Simulation summary

With r2SCAN, we obtain for HfRu2Si (Fm-3m) a ΔH_f of -0.84 eV per atom.

Calculations on VMnO3-I with r2SCAN+U yield a magnetization of 0.00 T and a magnetic energy difference ΔE = E_other − E_FM (lowest-energy other order) of -9 meV per magnetic atom.

Calculations on PtNi9Zr2 (P-4m2) with r2SCAN yield a cell volume per atom of 12.5 Å^3/atom.

With r2SCAN+U, we obtain for Fe2GdLaO6 (Pmc21) a ΔH_f of -2.82 eV per atom.

With r2SCAN, we obtain for Li2ZrBr4Cl2 (C2/c) a ΔH_f of -1.83 eV per atom.

With r2SCAN+U, we obtain for VFe2LiO6 (R3) a density ρ of 4.42 g/cm3 and an energy above the convex hull of competing phases of 59 meV/atom.

Calculations on CoFeAs (P-62m) with PBE yield a maximum local moment m_max of 2.08 Bohr magnetons, a magnetization of 0.69 T, a magnitude of the spin polarisation P at the Fermi energy of 65 % and a magnetic energy difference ΔE = E_other − E_FM (lowest-energy other order) of 30 meV per magnetic atom.

Calculations on Cs2La3YCl14 (P21/m) with r2SCAN+rVV10 yield a ΔH_f of -2.74 eV per atom.

Calculations on MnTcO3 (R3) with r2SCAN+U yield a theoretical direct band gap of 1.13 eV.

With RPBE, we obtain for Zn2Rh4KP2 (P4/mmm) (compare: mixture) a volume V from the Hammer–Hansen–Nørskov functional (RPBE) of 18.29 Å^3/atom and an energy of formation E_f at the RPBE level of -0.555 eV per atom.

Calculations on EuHgSnS4 (Ama2) with r2SCAN+rVV10 yield a magnetic moment of 0.00 μB/atom.

Calculations on BaNaAs (P63/mmc) with HSE06 yield a cell volume per atom of 30.3 Å^3/atom.

With r2SCAN, we obtain for CuCs2O2 (Ibam) a density ρ of 5.18 g/cm3, an energy above the convex hull of competing phases of 130 meV/atom and an E_coh per atom of 3.22 eV per atom.

With r2SCAN, we obtain for MnIrP (F-43m) a magnetic moment of 0.00 μB/atom.

With r2SCAN, we obtain for MnNiS2 (Pmma) a density ρ of 4.77 g/cm3, an energy above the convex hull of competing phases of 41 meV/atom and an E_coh per atom of 4.21 eV per atom.

With PBE, we obtain for tetragonal lithium metaborate a theoretical band gap of 7.34 eV. When LiBO2 (P21/c) is measured, the optical gap is 7.56 eV (vacuum-UV transmission cutoff).